{"formula": "AgZnSbSe4", "sg": "I-4", "case": "temperature: 300", "xc": "Boltzmann equation in PET-MAD, on a structure that the potential relaxed and DFT didn't", "mean LTC at room temperature (phonon Boltzmann equation, machine-learned force field) [W m-1 K-1]": 1.39, "maximum directional lattice thermal conductivity κ_lat at room temperature (BTE with MLIP force constants) [W m-1 K-1]": 1.55, "smallest principal value of the MLIP-based BTE lattice thermal conductivity tensor at room temperature [W m-1 K-1]": 1.31, "ratio of maximum to minimum directional lattice thermal conductivity at room temperature from the Boltzmann transport equation with a machine learning interatomic potential": 1.18, "directionally averaged lattice thermal conductivity κL of the isotopically pure crystal at room temperature from the phonon BTE with an ML potential [W m-1 K-1]": 1.40, "average phonon linewidth-to-frequency ratio at room temperature from the Boltzmann transport equation with a machine-learned interatomic potential [%]": 3.13}
{"formula": "PaTiU", "sg": "P-3m1, #164", "xc": "r²SCAN", "shear modulus [GPa]": 87, "Young's modulus (Y) [GPa]": 207}
{"formula": "Co4Sb9Sn3Y", "sg": "R3, #146", "xc": "r²SCAN", "calculated band gap [eV]": 0.29}
{"formula": "CsO3W", "sg": "Pm-3m, #221", "xc": "r²SCAN", "smallest principal plasma frequency ħω_p [eV]": 4.98, "principal plasma energy ratio ħω_p,mid/ħω_p,max": 1, "solar-weighted absorptance of a planar surface [%]": 38, "luminous transmittance in daylight (10 nm film) [%]": 97, "plasmonic quality factor −ε1/ε2 at 633 nm": 2.87, "power reflection coefficient at 633 nm [%]": 71}
{"formula": "CuAlGe2As4", "sg": "I-4", "xc": "r²SCAN", "formation energy from the elements [eV atom⁻¹]": -0.20}
{"formula": "calcium-ferrite-type CaGa2O4", "case": "no spin", "xc": "r²SCAN", "formation energy from the elements [eV atom⁻¹]": -2.44}
{"formula": "ordered Sr0.5Ca0.5O", "sg": "P4/mmm, #123", "xc": "r²SCAN", "formation energy from the elements [eV atom⁻¹]": -3.05}
{"formula": "LiCuO2", "sg": "C2/m", "case": "temperature: 300", "xc": "Boltzmann equation in PET-MAD, on a structure that the potential relaxed and DFT didn't", "relative weight of the Wigner coherence term in κ_lat at room temperature (BTE with an ML interatomic potential) [%]": 2.55, "fractional four-phonon scattering rate Γ4/Γ_tot of heat-carrying phonons at room temperature from the Boltzmann transport equation (BTE) using an ML interatomic potential [%]": 14.7, "MFP below which phonons contribute 50% of κ_lat at room temperature (ML potential, BTE) [nm]": 13.4, "κL along a at room temperature (MLIP, BTE) [W m-1 K-1]": 4.32, "lattice thermal conductivity κb at room temperature from BTE calculations with an ML potential [W m-1 K-1]": 30.41, "lattice thermal conductivity along the c axis at room temperature (BTE, MLIP) [W m-1 K-1]": 4.97}
{"formula": "FeCoPt2", "sg": "P4/mmm", "xc": "r²SCAN", "shear modulus [GPa]": 96, "Young's modulus (Y) [GPa]": 251}
{"formula": "KSrNi2H6", "sg": "Fm-3m", "case": "(110) surface", "xc": "r²SCAN", "E_vac − EF [eV]": 3.04}
{"formula": "AlBe8LiMg2N8", "sg": "C2/m, #12", "xc": "HSE06", "calculated band gap [eV]": 5.46}
{"formula": "C4CuGa7Ta16", "sg": "R3m, #160", "xc": "r²SCAN", "shear modulus [GPa]": 130, "Young's modulus (Y) [GPa]": 327}
{"formula": "B24C4MgYb", "sg": "Imm2, #44", "xc": "r2SCANh", "calculated Eg (direct) [eV]": 0.94, "theoretical density [g/cm3]": 3.80, "energy relative to competing phases [meV/atom]": 4}
{"formula": "Hf5OTc3", "sg": "P4/mmm, #123", "xc": "PBEsol", "calculated band gap [eV]": 0.00}
{"formula": "ordered Mg0.25Cd0.75Sb2", "sg": "C222, #21", "xc": "r2SCAN+rVV10", "formation energy from the elements [eV atom⁻¹]": -0.08}
{"formula": "F6Hg3Sn", "sg": "C2/m, #12", "xc": "B3LYP", "V/N [A^3/atom]": 21.6}
{"formula": "HgV2O6", "sg": "C2/m", "xc": "r2SCAN+D4", "V/N [A^3/atom]": 13.4, "experimental value": "HgV2O6 (Pbca): volume = 11.81 Å³/atom (diffraction)"}
{"formula": "Ca3N3W", "sg": "Cmcm, #63", "case": "(111) surface plane", "xc": "r²SCAN", "surface energy γ [J/m^2]": 1.09}
{"formula": "AlCuFe4S8", "sg": "F-43m, #216", "xc": "r²SCAN", "maximum atomic magnetic moment μ_max [Bohr magnetons]": 3.59, "μ_0M_s [T]": 0.00, "spin polarization ratio at the Fermi energy (absolute value) [%]": 0.00, "energy gain of the FM state over the most stable alternative spin configuration [meV per magnetic atom]": -116}
{"formula": "La4O5Te", "sg": "P-3m1", "case": "temperature: 300", "xc": "Boltzmann equation in PET-MAD, on a structure that the potential relaxed and DFT didn't", "relative weight of the Wigner coherence term in κ_lat at room temperature (BTE with an ML interatomic potential) [%]": 11.90, "fractional four-phonon scattering rate Γ4/Γ_tot of heat-carrying phonons at room temperature from the Boltzmann transport equation (BTE) using an ML interatomic potential [%]": 12.6, "MFP below which phonons contribute 50% of κ_lat at room temperature (ML potential, BTE) [nm]": 8.4, "κL along a at room temperature (MLIP, BTE) [W m-1 K-1]": 2.19, "lattice thermal conductivity κb at room temperature from BTE calculations with an ML potential [W m-1 K-1]": 2.19, "lattice thermal conductivity along the c axis at room temperature (BTE, MLIP) [W m-1 K-1]": 2.12}
{"formula": "Ca4MgNi", "sg": "F-43m, #216", "xc": "r²SCAN", "theoretical density [g/cm3]": 2.19, "energy relative to competing phases [meV/atom]": 37, "cohesive energy Ec [eV atom⁻¹]": 2.49, "D(EF) [per eV per atom]": 0.76}
{"formula": "InS", "sg": "P63/mmc, #194", "xc": "r2SCAN+rVV10", "calculated Kane energy at the minimum direct band gap [eV]": 2.62}
{"formula": "Pd3Zn", "sg": "P4/mmm", "xc": "LDA", "theoretical density [g/cm3]": 11.66, "energy relative to competing phases [meV/atom]": 17, "D(EF) [per eV per atom]": 0.57}
{"formula": "Hg3O", "sg": "P3121", "xc": "r2SCAN+D4", "theoretical density [g/cm3]": 12.52, "energy relative to competing phases [meV/atom]": 29}